TiB₄O₂N₄ in P1̄, #2 by r2SCAN meta-GGA -> mean atomic volume 10.4 Å^3/atom
LaCo₂Al₂ in P4/nmm, #129 by r2SCAN meta-GGA -> mean atomic volume 16.9 Å^3/atom
KSc₉Mg₉B₃₀ in P31m, #157 by DFT-LDA -> mean atomic volume 12.0 Å^3/atom
W9Al in P4/mmm by r2SCAN meta-GGA -> mean atomic volume 15.8 Å^3/atom
RbNaCu2O4 in Pnma by r2SCAN meta-GGA -> mean atomic volume 16.2 Å^3/atom
RbLi2Mn2SiAs in P4/nmm by r2SCAN meta-GGA -> mean atomic volume 19.4 Å^3/atom
Hf₅Ge₂Si₃O₂₀ in I4₁/amd, #141 by r2SCAN meta-GGA -> mean atomic volume 11.1 Å^3/atom
Sb₂SiO₅ in P2₁, #4 by HSEsol -> mean atomic volume 16.4 Å^3/atom
Hf₂Zr₂TiC₃N₂ in C2/m, #12 by r2SCAN meta-GGA -> mean atomic volume 11.9 Å^3/atom
ScGa₃O₆ in Cm, #8 by r2SCAN meta-GGA -> mean atomic volume 11.2 Å^3/atom
Nb₂₀Co₃Pt₆Al in P2/m, #10 by r2SCAN meta-GGA -> mean atomic volume 16.6 Å^3/atom
Mg₂Ti₂C in P3̄m1, #164 by r2SCAN meta-GGA -> mean atomic volume 16.7 Å^3/atom
GaTi₄Ge₂AsO₁₆ in Pmma, #51 by r2SCAN meta-GGA -> mean atomic volume 10.0 Å^3/atom
Ca₂CuAl₂Si₃ in P3m1, #156 by r2SCAN meta-GGA -> mean atomic volume 20.7 Å^3/atom
BaCu₄Se₂S in Cmcm, #63 by r2SCAN meta-GGA -> mean atomic volume 19.4 Å^3/atom
Ti₇S₆ in P6₃/mmc, #194 by r2SCAN+D4 -> mean atomic volume 16.2 Å^3/atom
gamma′-V2O5 in Pnma by r2SCAN meta-GGA -> mean atomic volume 13.2 Å^3/atom [experiment: V2O5 (Pmmn): volume 12.91 Å³/atom (diffraction)]
Ca₂LaZn₂Si₂O₈(AsO₄) in I4₁/acd, #142 by r2SCAN meta-GGA -> mean atomic volume 11.8 Å^3/atom
ScPtAs in F4̄3m, #216 by r2SCAN meta-GGA -> mean atomic volume 19.2 Å^3/atom
Na₂Li₂Mg₂Sn₆B₉N₉Se₁₆ in P6̄m2, #187 by HSEsol -> mean atomic volume 19.0 Å^3/atom
K₁₅Ga₁₅O₂₈(NH₂)F₃ in P1, #1 by HSE06 hybrid DFT -> mean atomic volume 15.5 Å^3/atom
Ba6Bi3O2 in I4/mmm by r2SCAN+rVV10 -> mean atomic volume 36.3 Å^3/atom
KPt₂ in Fd3̄m, #227 by r2SCAN meta-GGA -> mean atomic volume 19.4 Å^3/atom
ThCoGaH₂ in P6₃/mmc, #194 by DFT (PBEsol) -> mean atomic volume 12.3 Å^3/atom